compound & space group & system & functional & remark & result & expt. \\
\hline
V6InSb & Pm-3 & - & PBEsol & - & formation energy from the elements -0.07 eV per atom & - \\
Ba3OS2 & P-3m1 & - & LDA & without LO-TO splitting & maximum zone-center phonon frequency (no LO-TO splitting) 301 1/cm & - \\
intermetallic WNi8 & I4/mmm & - & PBEsol+DMFT & - & highest long-lived on-site d-electron moment in the paramagnetic (PM) phase 0.151 μ_B; largest equal-time local magnetic moment of any d shell 1.036 μ_B; quasiparticle mass renormalization 1.640 & - \\
indium gallium aluminum oxide In2GaAlO6 & P-6m2 & (0001)-plane biaxial strain: +0.8% & r2SCAN & - & lattice parameter along the a axis 3.319 Å; unit cell dimension c 11.89 Å; density 6.184 g/cc; nearest-neighbor distance averaged over all atoms 1.964 Å; shortest In–X distance (X in the first shell) 2.189 Å; maximum first-shell In–neighbour separation r_max 2.190 Å & - \\
Ge13C & I-4m2 & (001)-plane biaxial strain: +2% & HISS & doubtful & theoretical bandgap 0.38 eV & - \\
silver nickel indium antimonide AgNi2InSb & P3m1 & - & r2SCAN & - & density 9.021 g/cc; nearest-neighbor distance averaged over all atoms 2.605 Å; lattice parameter along the a axis 4.232 Å; unit cell dimension c 5.480 Å; average distance from the Ag site to its 11 nearest neighbors 2.870 Å & - \\
Sn2SiS3Se3 & P3m1 & - & r2SCAN+D3(BJ) & - & lowest zone-center optical phonon frequency (negative if imaginary) 19.38 1/cm & - \\
Ga2Al2P3Sb & R3m & - & r2SCAN+rVV10 & - & theoretical smallest direct gap 0.387 eV & - \\
thortveitite-type indium digermanate & - & (001)-plane biaxial strain: +0.5% & GAM & - & energy difference ΔE with respect to the unstrained lattice 0.256 meV atom⁻¹; mean in-plane normal stress in the tension-positive convention 0.866 GPa & - \\
cubic antiperovskite Ca3GeO & Pm-3m & +1.5% uniaxial strain along [001] & BEEF-vdW & - & lowest zone-center optical phonon frequency (negative if imaginary) 81.14 1/cm & - \\
MgAg2SiS4 & I-4 & - & BEEF-vdW & - & orientationally averaged effective hole mass (harmonic average) 1.184 mₑ & - \\
Mn2FeZn & P4/mmm & - & PBEsol & - & lattice parameter along the a axis 3.929 Å; unit cell dimension c 3.002 Å; density 8.283 g/cc; nearest-neighbor distance averaged over all atoms 2.472 Å & - \\
sodium lithium tin oxide Na2Li2SnO4 & C2/m & - & LDA & doubtful & orientationally averaged effective hole mass (harmonic average) 1.567 mₑ & - \\
Pb2Sn2SSe3 & Pmm2 & - & r2SCAN & - & average volume per atom 28.0 Å3/atom & - \\
magnesium cadmium zinc oxide Mg4CdZnO6 & P-3m1 & uniaxially strained by -1.6% along [0001] & M06-HF & - & theoretical bandgap 11.79 eV & - \\
strontium lead sulfide Sr4PbS5 & I4/mmm & at the lattice parameters of Sr4CaS5 & PBEsol & - & theoretical smallest direct gap 1.264 eV & - \\
intermetallic BaInCu2 & R3m & - & PBEsol & - & average volume per atom 24.3 Å3/atom & - \\
lead cadmium tin selenide PbCdSn2Se4 & C2/m & (010)-plane biaxial strain: -1.5% & PET-OMat-S (machine-learned potential) & - & lowest zone-center optical phonon frequency (negative if imaginary) 22.18 1/cm & - \\
barium calcium selenide Ba4CaSe5 & R-3m & at the lattice parameters of Ba4CaTe5 & r2SCAN & without LO-TO splitting & maximum zone-center phonon frequency (no LO-TO splitting) 177 1/cm & - \\
cesium sodium indium chloride CsNa2InCl6 & R3 & - & r2SCAN & - & formation energy from the elements -1.85 eV per atom & - \\
Pt5S3Se5Te2 & P3m1 & - & optB88-vdW & - & DOS within ~0.4 eV of EF 0.281 states/eV per atom & - \\
VPtGa & P63/mmc & - & PET-OMat-S (machine-learned potential) & not the ground state & formation energy from the elements -0.48 eV per atom & - \\
Zr2Ge & I4/mcm & - & r2SCAN+rVV10 & - & average volume per atom 19.9 Å3/atom & - \\
TiFe2Si & Fm-3m & - & HSE06 & - & theoretical smallest direct gap 2.118 eV & TiFe2Si (full Heusler L2_1, Fm-3m): band gap = 0.4 eV (film, 300 K, optical absorption) \\